Simulation summary

r2SCAN+rVV10 predicts that Li$_2$CuAs (space group P6$_3$/mmc, No. 194) has a calculated electronic band gap of 0.0 eV. r2SCAN gives sodium hydrosulfide (space group R3m, No. 160) a calculated electronic band gap of 3.9 eV. In the lab, MgCl2 (R-3m) shows a band gap of 7.5 eV (estimated from Cl K X-ray emission and absorption spectra). HSE06 predicts that magnesium chloride (space group Pbcn, No. 60) has a calculated electronic band gap of 6.2 eV. DD-r2SCANH with spin-orbit coupling predicts that NaScSe$_2$ (space group Cmmm, No. 65) has a calculated electronic band gap of 2.1 eV.